At the DFT-r2SCAN level, Ta5Co (Cmmm) shows a Bader volume averaged over Ta sites of 17.1 Å^3 and a Bader volume averaged over Co sites of 15.5 Å^3.
In the lab, KPuO2(CO3) (P63/mmc) shows a volume of 13.78 Å³/atom (diffraction). At the r2SCAN+U level, KPuO<sub>2</sub>(CO<sub>3</sub>) (P6<sub>3</sub>/mmc) shows a mean atomic volume of 14.0 Å3/atom.
At the DFT-r2SCAN level, V4Ru5Si (P4/mmm) shows an electric field gradient V<sub>zz</sub> at Si of -1.82 ×10²¹ V/m² and an electric field gradient asymmetry η at the silicon nucleus of 0.00.
At the DFT-r2SCAN level, Hf<sub>3</sub>TaC<sub>4</sub> (Cmmm) (remark: metallic, and in good metals electrons carry most of the heat) shows an electronic thermal conductivity from the Wiedemann–Franz law at 300 K of 53 W/m-K, a ratio of bulk to shear moduli (K/G) of 1.25, a speed of sound (longitudinal) of 6.52 km/s, a transverse acoustic velocity of 4.05 km/s, a Debye velocity of 4.47 km/s, a T<sub>D</sub> of 579 K and a minimum lattice thermal conductivity of 1.5 W/m-K.
When BaAl2O4 (P63) is measured, the optical gap is 6.5 eV (roughly, at 10 K, by ultraviolet excitation spectroscopy, on a powder). According to DFT-HSE06, BaAl<sub>2</sub>O<sub>4</sub> (Ama2) has a computed band gap E<sub>g</sub> of 5.57 eV.
At the DFT-r2SCAN level, YSc2NpO8 (Cmmm) shows a Np–O nearest-neighbor distance of 1.98 Å, a Sc–O nearest-neighbor distance of 2.01 Å and an Y–O nearest-neighbor distance of 2.18 Å.
According to r2SCAN+rVV10, BaIrBi2 (Cmcm) has an ε<sub>2</sub>^inter(0.5 eV) of 38, an ε<sub>2</sub>^inter(0.75 eV) of 28, an ε<sub>2</sub>^inter(1 eV) of 25, an ε<sub>2</sub>^inter(1.25 eV) of 22, an ε<sub>2</sub>^inter(1.5 eV) of 19 and an ε<sub>2</sub>^inter(2 eV) of 15.
At the DFT-r2SCAN level, Ni<sub>3</sub>SiS<sub>4</sub> (C2) shows an electronic DOS at the Fermi energy of 0.21 per eV per atom.
At the r2SCAN+rVV10 shifted to the HSE06 gap level, NaPb<sub>2</sub>LaS<sub>4</sub> (I4/mmm) shows a refractive index for 589 nm light polarised normal to the c axis of 3.61 and a RI at 589 nm (along c) of 3.57.
At the DFT-HSE06 level, C11H14BrKN4O2Pt (C2/m) shows a computed band gap E<sub>g</sub> of 3.88 eV.
According to DFT-r2SCAN, LaFeIn<sub>2</sub> (Cmcm) has a formation energy of -0.26 eV per atom.
At the r2SCAN+rVV10 level, Sr2Pd2Bi (Immm) shows a 400–700 nm absorption cross section per volume of a sphere in water in the small-particle limit of 19 μm²/μm³ and a 700–1350 nm absorption cross section per volume of a sphere in water in the small-particle limit of 7.7 μm²/μm³.